| Crystal | Symmetry | Case | Theory | Remark | Result | observed |
|---|---|---|---|---|---|---|
| InGa3O6 | R-3 | R-3 atomic arrangement with 12% mixed pairs | revPBE+D3(BJ) | doubtful: it includes the strain energy of another functional's geometry | energy relative to the ordered R3 structure 3.212 meV atom⁻¹ | - |
| CsOs2O6 | Fd-3m | +3% uniaxial strain along [001] | PBE | - | ρ_calc 7.352 g/cc; average nearest-neighbor distance 2.073 Å; minimum first-shell distance around Cs 3.179 Å; first-shell Cs bond distance (max.) 3.305 Å; mean transverse normal strain -0.791 % | - |
| SiGe9 | Imm2 | -0.5% (100) biaxial strain | PBEsol | - | strain-induced change in total energy 0.621 meV atom⁻¹; mean in-plane stress σ∥ (positive = tensile) -0.828 GPa | - |
| HgZn3Se2Te2 | P3m1 | -3% (0001) biaxial strain | PET-OMAD-S (machine-learned potential) | - | cell volume per atom 25.6 A^3/atom | - |
| Fe3Co2Ni | Cmmm | - | PBE | - | unit-cell parameter a 3.927 Å; lattice constant b 11.78 Å; unit-cell parameter c 2.985 Å; ρ_calc 8.275 g/cc; average nearest-neighbor distance 2.457 Å | - |
| lanthanum lutetium oxide | P3m1 | +1.5% (0001) biaxial strain | PBEsol | - | out-of-plane strain normal to (0001) -1.732 % | - |
| FeNi3B2 | Fmm2 | +1.5% (100) biaxial strain | PET-OMat-S (machine-learned potential) | - | strain-induced change in total energy 5.007 meV atom⁻¹; mean in-plane stress σ∥ (positive = tensile) 5.926 GPa | - |
| CuCd | Pm-3m | +1.5% biaxial strain in the (001) plane, other dimensions held | optB88-vdW | without LO-TO splitting | highest-frequency Γ mode without LO–TO splitting 139 1/cm | - |
| SnSi4Ge5 | R3m | - | PBE | - | ΔHf 0.07 eV per atom | - |
| WAl12 | Im-3 | - | r2SCAN+rVV10 | - | D(E) averaged from about 0.4 eV below to about 0.4 eV above EF 0.296 states/eV per atom | - |
| fluorite-type cobalt disilicide | - | +1.5% (001) biaxial strain | PBEsol | without LO-TO splitting | highest-frequency Γ mode without LO–TO splitting 358 1/cm | - |
| zinc telluride | - | - | r2SCAN | - | cell volume per atom 28.3 A^3/atom | volume 28.08 Å³/atom (diffraction) |
| CaSn | Cmcm | under uniaxial strain of -2% in the [001] direction | WC | - | D(E) averaged from about 0.2 eV below to about 0.2 eV above EF 0.463 states/eV per atom; strain-induced change in total energy 2.471 meV atom⁻¹; σ (uniaxial, tension positive) -1.470 GPa | - |
| CdZn2Se3 | Cc | - | LDA | doubtful: it includes the strain energy of another functional's geometry | energy relative to the ordered Imm2 structure -0.670 meV atom⁻¹ | - |
| Li2O | Fm-3m | +3.6% biaxial strain in the (110) plane | r2SCAN | doubtful; without LO-TO splitting | highest-frequency Γ mode without LO–TO splitting 567 1/cm | unstrained Li2O (antifluorite, Fm-3m): highest zone-centre phonon 520 cm⁻¹ (powder, Raman spectroscopy) |
| Hf2ZrSe6 | - | nanosheet, isotropic in-plane strain of +3% | GLLB-SC | - | electron effective mass 0.44 m0 | - |
| MoSSe | P3m1 | +1.5% (0001) biaxial strain | LDA | - | calculated smallest direct gap 0.715 eV | - |
| rock-salt rubidium chloride | - | - | PBEsol | - | ρ_calc 2.867 g/cc; average nearest-neighbor distance 3.272 Å; unit-cell parameter a 6.543 Å; average Rb-site bond length (6 nearest neighbors) 3.272 Å | density 2.8 g/cm³ (halite type), a = 6.59 Å (293 K, X-ray back-reflection) |
| Mg3CdZn2O6 | P3m1 | - | HSE06@PBE | - | calculated smallest direct gap 2.152 eV | - |
| bismuth antimonate | Cmmm | under uniaxial strain of +2.4% in the [001] direction | PBE | - | lowest optical phonon frequency at Γ (imaginary shown as negative) 78.03 1/cm; average ε∞ 6.606 | - |
| Sr2PrMn3O9 | C2/c | - | PBE+U | - | ΔHf -2.65 eV per atom | - |
| GeSi5N8 | Pm | -0.75% (100) biaxial strain | LDA | - | unit-cell parameter a 7.660 Å; lattice constant b 2.902 Å; unit-cell parameter c 7.606 Å; ρ_calc 3.668 g/cc; average nearest-neighbor distance 1.729 Å; minimum first-shell distance around Ge 1.783 Å | - |
| NaCl-type hafnium monocarbide | - | - | optB88-vdW | - | D(E) averaged from about 0.2 eV below to about 0.2 eV above EF 0.140 states/eV per atom | - |
| AlGa3P3N | R3m | - | GFN1-xTB (tight binding) | without LO-TO splitting | highest-frequency Γ mode without LO–TO splitting 384 1/cm | - |